formula	symmetry	method	result	measured
MnAu6Sn	C2/m	DFT-r2SCAN	46 component of the elastic stiffness tensor in Voigt notation 1.3 GPa	-
O₈Sr₂V₃	C2/m	r2SCAN+U	44 component of the elastic stiffness tensor in Voigt notation 51.2 GPa; 55 component of the elastic stiffness tensor in Voigt notation 66.6 GPa; 66 component of the elastic stiffness tensor in Voigt notation 25.5 GPa; 15 component of the elastic stiffness tensor in Voigt notation 6.6 GPa; 25 component of the elastic stiffness tensor in Voigt notation 3.2 GPa; 35 component of the elastic stiffness tensor in Voigt notation -7.1 GPa	-
F₆GePt	C2/m	r2SCAN+rVV10	11 component of the elastic stiffness tensor in Voigt notation 37.7 GPa; 12 component of the elastic stiffness tensor in Voigt notation 26.6 GPa; 13 component of the elastic stiffness tensor in Voigt notation 27.5 GPa; 22 component of the elastic stiffness tensor in Voigt notation 130 GPa; 23 component of the elastic stiffness tensor in Voigt notation 43.5 GPa; 33 component of the elastic stiffness tensor in Voigt notation 65.9 GPa	-
Ca₃Cu₃Zn	C2/m	DFT-r2SCAN	46 component of the elastic stiffness tensor in Voigt notation 3.3 GPa	-
N₄ScZr₅	C2/m	DFT-r2SCAN	11 component of the elastic stiffness tensor in Voigt notation 351 GPa; 12 component of the elastic stiffness tensor in Voigt notation 114 GPa; 13 component of the elastic stiffness tensor in Voigt notation 127 GPa; 22 component of the elastic stiffness tensor in Voigt notation 351 GPa; 23 component of the elastic stiffness tensor in Voigt notation 69.5 GPa; 33 component of the elastic stiffness tensor in Voigt notation 308 GPa	-
Mg₃O₆Ru	R3̄	DFT-r2SCAN	11 component of the elastic stiffness tensor in Voigt notation 250 GPa; 12 component of the elastic stiffness tensor in Voigt notation 102 GPa; 13 component of the elastic stiffness tensor in Voigt notation 100 GPa; 33 component of the elastic stiffness tensor in Voigt notation 192 GPa; 44 component of the elastic stiffness tensor in Voigt notation 62.7 GPa; 14 component of the elastic stiffness tensor in Voigt notation -5.0 GPa	-
Ag2HgGeSe2S2	C2	r2SCAN+rVV10	11 component of the elastic stiffness tensor in Voigt notation 49.4 GPa; 12 component of the elastic stiffness tensor in Voigt notation 31.5 GPa; 13 component of the elastic stiffness tensor in Voigt notation 30.2 GPa; 22 component of the elastic stiffness tensor in Voigt notation 52.0 GPa; 23 component of the elastic stiffness tensor in Voigt notation 39.8 GPa; 33 component of the elastic stiffness tensor in Voigt notation 70.7 GPa	-
C₃Hf₂Zr₂	C2/m	DFT-r2SCAN	11 component of the elastic stiffness tensor in Voigt notation 360 GPa; 12 component of the elastic stiffness tensor in Voigt notation 85.7 GPa; 13 component of the elastic stiffness tensor in Voigt notation 99.5 GPa; 22 component of the elastic stiffness tensor in Voigt notation 404 GPa; 23 component of the elastic stiffness tensor in Voigt notation 84.3 GPa; 33 component of the elastic stiffness tensor in Voigt notation 360 GPa	-
MgNiO₉Ti₃Zn	P3	r2SCAN+U	15 component of the elastic stiffness tensor in Voigt notation -0.6 GPa	-
PtRu2(NH3)10Cl10	C2/m	r2SCAN+rVV10	44 component of the elastic stiffness tensor in Voigt notation 2.1 GPa; 55 component of the elastic stiffness tensor in Voigt notation 9.0 GPa; 66 component of the elastic stiffness tensor in Voigt notation 5.7 GPa; 15 component of the elastic stiffness tensor in Voigt notation -1.9 GPa; 25 component of the elastic stiffness tensor in Voigt notation 0.0 GPa; 35 component of the elastic stiffness tensor in Voigt notation -1.0 GPa	-
GaMn₄Ti	C2/m	DFT-r2SCAN	46 component of the elastic stiffness tensor in Voigt notation 1.3 GPa	-
Al₂Mg₃O₁₂Si₃	Ia3̄d	DFT-r2SCAN	11 component of the elastic stiffness tensor in Voigt notation 302 GPa; 12 component of the elastic stiffness tensor in Voigt notation 112 GPa; 44 component of the elastic stiffness tensor in Voigt notation 93.0 GPa	C11 295 GPa (pyrope, garnet, single crystal, 298 K), C12 111.1 GPa (single crystal, Brillouin spectroscopy), C44 90 GPa (pyrope, garnet, single crystal, 298 K)